Calculated properties

| Formula | Symmetry | Case | measured | Method | Remark | Result |
|---|---|---|---|---|---|---|
| wurtzite tin monocarbide (11-20) | - | 10.7 Å film with H-terminated surfaces | - | r²SCAN | - | calculated E_gap 2.2 eV |
| HfSe2Te2Zr | P2/m, no. 10 | - | - | rVV10 | - | density of states N(E) averaged over approximately E_F ± 0.2 eV 0.164 states/eV per atom |
| Cl5Cs2FSi | I4mm, no. 107 | - | - | r²SCAN | - | density 3.098 g/cm3; mean distance to the closest neighbouring atom 2.412 Å; cell length a 7.187 Å; cell parameter along the c axis 10.18 Å; nearest-neighbor distance averaged over F atoms 1.659 Å; nearest-neighbor distance averaged over Cl atoms 2.239 Å |
| boron monophosphide (BP) | Fmm2, no. 42 | atomically thin sheet, 1 layer thick | - | LDA | - | energy of cleavage 0.1 J/m² |
| HfTe2 | P-3m1 | - | - | PBE+D3(BJ) | - | average volume per atom 29 Å3/atom |
| O6SnTi2 | C222, no. 21 | - | - | GGA-PBE | - | average volume per atom 21 Å3/atom |
| trigermanium tetranitride (Ge3N4) | I-43d, no. 220 | substitutional C impurity at the N site, 1-in-16 replacement | - | GGA-PBEsol | - | total magnetic moment per cell 1 μB; maximum site-projected spin moment 0.406 μB |
| HgTe6Zn5 | Cm, no. 8 | - | - | GGA-PBEsol | - | frequency of the lowest Γ-point optical mode (negative values denote imaginary frequencies) 33.36 cm^-1 |
| TaTiAl6 | P-6m2 | neutral Ti-on-Al antisite (site 1 of 2), 24-atom cell, from the pure elements | - | SevenNet-0 (machine-learned potential) | - | formation energy E_f -0.2 eV |
| ordered Si0.5Ge0.25Sn0.25 | Pmm2, no. 25 | subjected to -2.4% equibiaxial strain parallel to (001), a {001} plane of the underlying tetragonal lattice | - | GGA-PBE | - | cell length a 3.997 Å; cell parameter along the b axis 4.023 Å; cell parameter along the c axis 5.969 Å |
| WMoS4 | Pmma | Re substituting for Mo, 1 in 4 | - | PBE+D3(BJ) | - | ΔE_sub 1.9 eV |
| rock-salt zinc monoxide | Fm-3m, no. 225 | - | ZnO (P63mc): volume 11.90 Å³/atom (293 K, diffraction) | BLYP+D3 | - | average volume per atom 10 Å3/atom |
| HfN6Nb2Ta3 | Cm, no. 8 | - | - | r²SCAN | doubtful: it includes the strain energy of another functional's geometry | formation enthalpy -1.2 eV per atom |
| NbPdS6Ta | Cm, no. 8 | - | - | LDA | - | density of states N(E) averaged over approximately E_F ± 0.2 eV 0.157 states/eV per atom |
| Bi2Sb2SeTe5 | Cm, no. 8 | atomically thin sheet, 1 layer thick | - | PBE+D3 | - | conduction band minimum below the vacuum level 4.1 eV |
| Hf3ZnN | Cmcm | neutral Hf vacancy (14-fold site), 30-atom cell, from the pure elements | - | PET-MAD-S 1.6 (machine-learned potential) | - | formation energy E_f 3.2 eV |
| orthorhombic germanium(II) selenide | - | atomically thin sheet, 3L | GeSe (Pnma): electron affinity 4.27 eV (ionisation energy less the band gap) | rev-vdW-DF2 | - | conduction band minimum below the vacuum level 3.8 eV |
| AuIP2 | Pmma, no. 51 | - | - | GGA-PBE | - | density of states N(E) averaged over approximately E_F ± 0.4 eV 0.519 states/eV per atom |
| C3Ta2Zr (10-10) | P-3m1, no. 164 | 5.5 Å thick film | - | SCAN | - | vacuum work function 4.6 eV |
| ordered NiGe0.25Si0.75 | R3, no. 146 | - | - | r²SCAN | - | cell length a 6.358 Å; cell parameter along the c axis 7.907 Å; density 7.048 g/cm3; mean distance to the closest neighbouring atom 2.351 Å; average bond length from Ge to its 7 closest atoms 2.444 Å |
| 1T-PtSSe | - | - | - | PBE+D3(BJ) | - | cell length a 3.677 Å; cell parameter along the c axis 4.709 Å; density 9.220 g/cm3; mean distance to the closest neighbouring atom 2.450 Å; mean spacing of neighbouring layers 4.709 Å |
| AgAu6 (001) | C2/m, no. 12 | 19.1 Å thick film | - | PET-OMAD-S (machine-learned potential) | - | specific surface energy 1.2 J/m² |
| CoCu (11-20) | P-6m2, no. 187 | 6.2 Å thick film | - | GGA-PBE | - | net magnetic moment μ 0.9 μB/atom |
| Mn2AlB2 MAB phase | Cmmm | (100) surface, 4.3 Å film | - | GGA-PBEsol | - | mean distance to the closest neighbouring atom 1.999 Å; film thickness (nucleus to nucleus) 2.963 Å; minimum interatomic distance 1.763 Å |
| alpha-cristobalite silicon(IV) oxide | P41212, no. 92 | - | SiO2 (phase not stated): band gap 8.8 eV (approximate value) | HSE06@PBE | - | calculated E_gap 7.4 eV |
| C4Mg3Ru (100) | Immm, no. 71 | 3.4 Å thick film | - | PET-OMat-S (machine-learned potential) | - | specific surface energy 1.0 J/m² |
| MoNbW2 (010) | Cmm2, no. 35 | 4.5 Å thick film | - | GGA-PBEsol | - | specific surface energy 3.1 J/m² |
| BiSbTe3 | - | neutral Te vacancy (next to 2 Bi and 1 Sb) in a sheet, 20-atom supercell | - | HSE06 | doubtful | conduction band minimum below the vacuum level 4.3 eV |
| zinc-blende mercury(II) telluride | - | - | volume 33.85 Å³/atom (diffraction) | GGA-PBEsol | - | average volume per atom 34 Å3/atom |
| V3MoCo4Si4 | P-43m | - | - | GGA-PBE | - | E_mix (ref. VCoSi and MoCoSi, both F-43m) -9.077 meV atom⁻¹ |
| calcium iridate (CaIrO3) | Cmcm, no. 63 | neutral Ca vacancy, 30-atom supercell | - | LDA | - | density of states N(E) averaged over approximately E_F ± 0.4 eV 0.550 states/eV per atom |
| Heusler Ni2MnSn | Fm-3m | (110) surface, 4.2 Å film | - | GGA-PBE | - | vacuum work function 4.1 eV |